First-principles data

In3Ga2Al2Sb7 (I-4m2) was studied in HISS, where its B0 equals 55 GPa.
CaCuO2 (P4/mmm) (+1.6% biaxial strain in the (110) plane, other dimensions held) was studied in WC, where its DOS within ~0.2 eV of EF equals 0.180 states/eV per atom, its Fermi-surface average of vF equals 6.617 10⁵ m/s, its elastic strain energy equals 5.345 meV atom⁻¹ and its average in-plane stress (tensile positive) equals 4.524 GPa.
As1 In6 N2 P1 Sb2 (Cm, No. 8) was studied in r2SCAN, where its computed energy gap equals 0.00 eV.
Within r²SCAN+D3(BJ)-ATM, fcc Cu (+2% [001] uniaxial strain, lateral dimensions fixed) is found to have a product of resistivity and electron mean free path in the ab plane of 6.616 10⁻¹⁶ Ω m², a product of resistivity and electron mean free path along the c direction of 6.578 10⁻¹⁶ Ω m², an elastic strain energy of 2.721 meV atom⁻¹ and a uniaxial stress (+ tensile, − compressive) of 3.848 GPa.
MoB3 (R-3m) (+1.6% biaxial strain in the (0001) plane) was studied in CHGNet 0.3.0 (machine-learned potential) (remark: without LO-TO splitting), where its maximum zone-center phonon frequency (no LO-TO splitting) equals 737 1/cm.
Cd3 S1 Se2 Te1 Zn1 (Cm, No. 8) (uniaxial strain ∥ [010]: +3%) was studied in HSE06, where its lowest zone-centre optic mode frequency (negative when imaginary) equals 36.76 1/cm.
Ge5 S5 Sn1 Te1 (P3m1, No. 156) (-3.6% biaxial strain parallel to (0001)) was studied in rVV10, where its atomic volume equals 24.5 Å³/atom.
As2 Ge2 S5 (P-3m1, No. 164) was studied in revTPSS (remark: doubtful: it includes the strain energy of another functional's geometry), where its enthalpy of formation equals -0.14 eV per atom.
Within MS0, C1 Ru1 Zr1 (P-62m, No. 189) is found to have a computed energy gap of 0.00 eV.
Cs2 F6 Hf1 (P-3m1, No. 164) was studied in r²SCAN+D3(BJ)-ATM, where its enthalpy of formation equals -3.75 eV per atom.
Al3 N6 Sc2 Y1 (P-3m1, No. 164) was studied in r²SCAN+rVV10, where its average electron effective mass equals 0.36 mₑ.
As1 Ba3 Cl3 (Pm-3m, No. 221) was studied in r2SCAN (remark: doubtful: two programs disagree under PBEsol), where its average electron effective mass equals 0.44 mₑ.
Within EAM (force field), Ag3 Co4 Ti1 (I4/mmm, No. 139) is found to have an atomic volume of 14.4 Å³/atom.
KCa2Cd2As3 (R-3m) was studied in SevenNet-l3i5 (machine-learned potential) (remark: without LO-TO splitting), where its maximum zone-center phonon frequency (no LO-TO splitting) equals 235 1/cm.
Hf3Zr (P-6m2) was studied in r2SCAN, where its electrical resistivity at 300 K equals 34.6 μΩ·cm.
Within HSE06, Nb2 W1 Zn1 (P4/mmm, No. 123) is found to have a computed energy gap of 0.00 eV.
Within HSE06, Mo3 N2 (R-3c, No. 167) is found to have a DOS within ~0.2 eV of EF of 0.436 states/eV per atom.
F4 Mg1 Rb1 Tl1 (I4mm, No. 107) was studied in B3PW91, where its computed energy gap equals 5.78 eV.
Within PBEsol, Al4 Ga1 Sb5 (I-4m2, No. 119) is found to have a B0 of 53 GPa.
Within HSE06, Ag1 Ca1 Mg1 Y1 (F-43m, No. 216) (uniaxial strain ∥ [110]: +3.6%) is found to have a lowest zone-centre optic mode frequency (negative when imaginary) of 53.10 1/cm.
Within HSE06, Al1 Ca1 Ga1 Se4 (Ama2, No. 40) is found to have an average electron effective mass of 0.42 mₑ.
Within SevenNet-l3i5 (machine-learned potential), Au1 In1 Ni2 Sn2 (P-4m2, No. 115) is found to have an enthalpy of formation of -0.15 eV per atom.
Within r²SCAN+rVV10, Ge1 Nb1 Ti1 (P-62m, No. 189) (remark: doubtful: it includes the strain energy of another functional's geometry) is found to have an enthalpy of formation of -0.65 eV per atom.
Cd6 Co2 Ni3 Rh1 (Immm, No. 71) (lattice fixed to that of Co2RhNi3Zn6) was studied in LDA, where its computed energy gap equals 0.00 eV.
Within HSE06+D3(BJ), Ga3 S3 Se1 Te2 Tl3 (P31m, No. 157) is found to have a computed minimum direct band gap of 0.156 eV.
Within PBEsol, Ca2 O6 Sc1 Ta1 (Fm-3m, No. 225) is found to have an ε∞ (isotropic average) of 4.768, an orientationally averaged refractive index in the long-wavelength limit of 2.184 and a signed birefringence (nε − nω) of 0.000.
In experiments on ZrS3 (P21/m), a = 5.134, b = 3.636, c = 9.003 Å (powder XRD, on the paper's own axes). In experiments on unstrained ZrS3 (monoclinic, P21/m), the density is 3.66 g/cm³ (298 K). Within r²SCAN+D3(BJ), ZrS3 (P21/m) (-1.2% biaxial strain in the (001) plane) is found to have a unit cell dimension a of 5.072 Å, a lattice constant b of 3.589 Å, a lattice parameter c of 9.043 Å, a crystal density of 3.810 g/cc, a mean NN distance of 2.329 Å and a shortest center-to-vertex distance in the Zr coordination polyhedron of 2.599 Å.
Within LMBJ, Au1 Ba1 P1 Sr1 (F-43m, No. 216) is found to have an average electron effective mass of 0.20 mₑ.
Hf2 S6 Ti1 (P-3m1, No. 164) (+2% equibiaxial strain in (0001), other strain components zero) was studied in rVV10, where its elastic strain energy equals 8.638 meV atom⁻¹ and its average in-plane stress (tensile positive) equals 3.055 GPa.
Mo1 Ru7 (Fmm2, No. 42) was studied in HSE06 (remark: doubtful: it includes the strain energy of another functional's geometry), where its enthalpy of formation equals -0.04 eV per atom.
Mg1 Sr1 Zn2 (R-3m, No. 166) was studied in r2SCAN, where its product of resistivity and electron mean free path in the ab plane equals 11.29 10⁻¹⁶ Ω m² and its product of resistivity and electron mean free path along the c direction equals 23.34 10⁻¹⁶ Ω m².
Within optB88-vdW, Al2 As4 In3 Sb1 (R3m, No. 160) is found to have an atomic volume of 28.6 Å³/atom.